1. hexagonal sodium peroxide (P6_3/mmc, no. 194): r²SCAN mean atomic volume 12 A^3/atom; vs experimental value: NaO (P-62m): volume 12.40 Å³/atom (diffraction)
2. monoclinic MgAgAl4 (C2/m, no. 12), +2.4% biaxial strain parallel to (001): PET-OMat-S (machine-learned potential) mean atomic volume 18 A^3/atom
3. BaTeI (Immm): r²SCAN mean atomic volume 45 A^3/atom
4. cubic BeHg3S4 (P-43m, no. 215): HSE06 mean atomic volume 22 A^3/atom
5. rhombohedral BaZnCuSi (R3m, no. 160): r2SCAN+SOC mean atomic volume 22 A^3/atom
6. orthorhombic TiNi2Si2 (Fmmm, no. 69): GGA-PBEsol mean atomic volume 13 A^3/atom
7. CdI2-type nickel dioxide, -0.8% uniaxial strain parallel to [1-100]: LDA (remark: doubtful: it relaxed to a cell whose proportions differ from the given one's by over 8%) mean atomic volume 9 A^3/atom
8. Pt3Mg2Cu (P-3m1): r²SCAN mean atomic volume 15 A^3/atom
9. trigonal YPd2AlGa2 (P-3m1, no. 164): r2SCAN+SOC mean atomic volume 18 A^3/atom
10. orthorhombic ordered In0.5Al0.5P0.25As0.75 (Fmm2, no. 42): MACE-MPA-0 (machine-learned potential) mean atomic volume 26 A^3/atom
11. tetragonal ordered In0.8Ga0.2P (I-4, no. 82), -4.5% uniaxial strain parallel to [100]: LDA mean atomic volume 23 A^3/atom
12. cubic NaCdP (F-43m, no. 216): MACE-MPA-0 (machine-learned potential) mean atomic volume 22 A^3/atom
13. SnSiGe2 (R3m): r²SCAN mean atomic volume 25 A^3/atom
14. Mg4Pt3AuGa2 (C2): GGA-PBEsol mean atomic volume 18 A^3/atom
15. orthorhombic Ca2Cu2In (Immm, no. 71): PET-OMat-S (machine-learned potential) mean atomic volume 23 A^3/atom
16. trigonal LiIrTe2 (P-3m1, no. 164): HSE06 mean atomic volume 22 A^3/atom
17. monoclinic ordered Cd0.25Zn0.75Se0.5Te0.5 (Cm, no. 8): LDA mean atomic volume 26 A^3/atom
18. orthorhombic CaYAgTe3 (Cmcm, no. 63): r²SCAN mean atomic volume 30 A^3/atom
19. rhombohedral ordered Mg0.2Cd0.2Zn0.6Se (R3m, no. 160): GGA-PBEsol mean atomic volume 24 A^3/atom
20. tetragonal CaRu2Al3 (P4/mmm, no. 123): r2SCAN+rVV10 mean atomic volume 16 A^3/atom
21. tetragonal YPdZnGa2 (I-4m2, no. 119): r2SCAN+SOC mean atomic volume 18 A^3/atom
22. tetragonal Ag2CdSnTe4 (I-42m, no. 121): TM mean atomic volume 33 A^3/atom
23. LiI (P-3m1), +1% uniaxial strain along [1-100]: PET-OMat-S+D3(BJ) (machine-learned potential) mean atomic volume 31 A^3/atom; vs experimental value: unstrained LiI (Fm-3m): volume 27.00 Å³/atom (diffraction)
24. WRh (Pmma), +1.2% biaxial strain in the (010) plane: PET-OMat-S (machine-learned potential) mean atomic volume 15 A^3/atom
25. InGa3PSb3 (R3m): PET-OMat-S (machine-learned potential) mean atomic volume 29 A^3/atom
26. γ′-TaCo3: HSE06 mean atomic volume 12 A^3/atom; vs experimental value: volume 12.36 Å³/atom (diffraction)
27. tetragonal KNi2Se2 (I4/mmm, no. 139), at p = 12 GPa: GGA-PBEsol mean atomic volume 16 A^3/atom; vs experimental value: KNi2Se2 (I4/mmm) at ambient pressure: volume 20.49 Å³/atom (diffraction)
28. monoclinic Sr3La3P3TeSe2 (Cm, no. 8): r²SCAN mean atomic volume 31 A^3/atom
29. rhombohedral CdBi2PbO6 (R3, no. 146): SevenNet-l3i5 (machine-learned potential) mean atomic volume 16 A^3/atom
30. trigonal AlAsGeSe (P3m1, no. 156): rVV10 mean atomic volume 25 A^3/atom
31. TiAl2 (P2/m): GAM mean atomic volume 16 A^3/atom; vs experimental value: TiAl2 (Cmmm): volume 16.09 Å³/atom (diffraction)
32. ScGaAl2N4 (P-42m), -3% uniaxial strain along [001]: MACE-MPA-0 (machine-learned potential) mean atomic volume 12 A^3/atom